According to r2SCAN, CuZnPI (space group Pmm2) (at 1 GPa) has a volume of 23.0 Å³ per atom.
At the PBEsol level, Ge2Si (space group P3m1) (+3% biaxial strain in the (0001) plane) shows a volume of 23.0 Å³ per atom.
According to rev-vdW-DF2, ScBN2 (space group P-6m2) has a volume of 10.2 Å³ per atom.
At the rev-vdW-DF2 level, SnWSe4 (space group Pmn21) shows a volume of 24.5 Å³ per atom.
At the PBE+D3(BJ) level, ordered W0.75Mo0.25S2 (space group Imm2) (+0.75% biaxial strain in the (010) plane) shows a volume of 17.6 Å³ per atom.
At the PBEsol level, monoclinic dicopper tin trisulfide (-2% biaxial strain in the (001) plane) shows a volume of 19.2 Å³ per atom. Measurements on unstrained Cu2SnS3 (Cc) find a volume of 20.11 Å³/atom (diffraction).
At the PBEsol level, NbZr2HfO8 (space group Cm) shows a volume of 13.8 Å³ per atom.
According to PET-OMat-S (machine-learned potential), cubic diamond (carbon) has a volume of 5.7 Å³ per atom. In experiments on it, the volume is 5.67 Å³/atom (diffraction).
At the LDA level, PbSn2O3 (space group P4/nmm) shows a volume of 17.8 Å³ per atom.
According to r2SCAN, SnNiRhMn (space group F-43m) has a volume of 14.7 Å³ per atom.
At the PET-MAD-S 1.6 (machine-learned potential) level, WTiCN (space group R3m) shows a volume of 10.1 Å³ per atom.
According to PET-OMat-S+D3(BJ) (machine-learned potential), ordered Ge1.5Si1.5N4 (space group P-6) (+1.5% biaxial strain in the (0001) plane) has a volume of 11.7 Å³ per atom.
At the PBEsol level, LiCl (space group P63mc) shows a volume of 20.1 Å³ per atom. Experiment gives LiCl (Fm-3m) a volume of 17.00 Å³/atom (diffraction).
At the PBEsol level, HfWO5 (space group Pm) shows a volume of 12.8 Å³ per atom.
According to rVV10, TaWS3Se (space group P3m1) has a volume of 20.0 Å³ per atom.
According to PBEsol, NaLaTi2O6 (sodium lanthanum titanate) (space group P4/mmm) has a volume of 11.6 Å³ per atom.
At the Stillinger-Weber (force field) level, ordered CdS0.5Se0.5 (space group R3m) (+1.5% biaxial strain in the (0001) plane) shows a volume of 26.8 Å³ per atom.
According to PBEsol, ordered PbS0.5Se0.5 (space group P4/nmm) (-2.4% uniaxial strain along [001]) has a volume of 26.5 Å³ per atom.
According to PET-OMat-S (machine-learned potential), Mn2CaSb2 (space group P-3m1) has a volume of 26.7 Å³ per atom.
According to PBE, Zn3S2Se (space group C222) (-1.2% uniaxial strain along [010]) has a volume of 19.1 Å³ per atom.
According to PBEsol, Ta6NbC7 (space group R-3m) (at 12 GPa) has a volume of 10.6 Å³ per atom.
At the PBEsol level, Bi4PO4I (space group C2/m) shows a volume of 19.3 Å³ per atom.
According to PBE+D4, Cs2NaBiF6 (space group P4/mmm) has a volume of 21.2 Å³ per atom. In experiments on Cs2NaBiF6 (Fm-3m), the volume is 19.40 Å³/atom (diffraction).
At the PBEsol level, ZrSi5C3Ge3 (space group Pm) (at 8 GPa) shows a volume of 14.4 Å³ per atom.